## InAlN2 in Pmn21, +1.5% biaxial strain in the (001) plane
PBE+D3(BJ) results
m_h* (harmonic average over directions): 0.418 m₀

## Ba3 S4 Te3 Zr2 in I4mm
DFT (PBE) results
D(E) averaged from about 0.4 eV below to about 0.4 eV above E_F: 0.169 states/eV per atom

## B3 N5 Sb2 in R3m
DFT (PBEsol) results
lattice parameter a: 2.838 angstrom
lattice constant c: 40.62 angstrom
volumetric mass density: 6.084 g cm⁻³
avg. NN distance r_NN: 1.723 angstrom

## Al7 In1 N8 in P3m1
HSE06@PBE results
computed E_g (direct): 2.600 eV

## tin dioxide (SnO₂) in P3₂21
r2SCAN meta-GGA results
volume: 16.7 A^3/atom
measured: SnO2 (P42/mnm): volume = 11.92 Å³/atom (diffraction)

## Ga2 P1 Sb1 in R3̄m, on the lattice of In2PSb
DFT-LDA results
remark: doubtful
DOS(E_F): 0.548 states/eV per atom
average v_F: 9.731 10⁵ m/s

## aluminum nitride (AlN), +1% biaxial strain in the (10-10) plane, other dimensions held
PW91 results
effective mass of electrons: 0.29 m₀

## zirconium titanate (ZrTiO₄) in Cmmm, -1.6% biaxial strain in the (100) plane
DFT-LDA results
volume: 11.0 A^3/atom

## barium aluminum tantalate (Ba₂AlTaO₆) in Fm3̄m, started as Fm-3m
HSE06@PBE results
computed E_g (direct): 5.478 eV

## TiZr2O6 in Immm, at 5 GPa
DFT-LDA results
lattice parameter a: 3.495 angstrom
lattice parameter b: 4.916 angstrom
lattice constant c: 10.36 angstrom
volumetric mass density: 6.088 g cm⁻³
avg. NN distance r_NN: 2.087 angstrom
shortest Ti–X distance (X in the first shell): 2.061 angstrom

## α-magnesium
DFT (PBEsol) results
volumetric mass density: 1.795 g cm⁻³
avg. NN distance r_NN: 3.168 angstrom
lattice parameter a: 3.169 angstrom
lattice constant c: 5.171 angstrom
shortest distance between magnesium and a neighbouring atom: 3.168 angstrom
measured: density = 1730 kg/m³ (298 K), a = 3.209, c = 5.213 Å (hcp, 293 K)

## GeSi2 in P-3m1, -2.4% uniaxial strain along [1-100]
DFT (PBE) results
remark: doubtful: the gap is so narrow that the bands may be inverted
m_h* (harmonic average over directions): 0.175 m₀

## Ge5 N8 Si1 in I4̄, -1% biaxial strain in the (001) plane
DFT (PBEsol) results
remark: doubtful
m_h* (harmonic average over directions): 1.412 m₀

## C2 Ca1 K2 O6 in R3̄m, -1.5% biaxial strain in the (0001) plane, other dimensions held
DFT (PBE) results
effective mass of electrons: 0.77 m₀

## hexagonal WC in P-6m2
DFT (PBE) results
remark: without LO-TO splitting
highest Γ-point phonon frequency: 611 cm⁻¹

## cubic perovskite strontium titanate, +1.5% uniaxial strain along [001]
rigid-ion Morse (force field) results
elastic strain energy: 1.382 meV per atom
tension-positive uniaxial stress: 2.408 GPa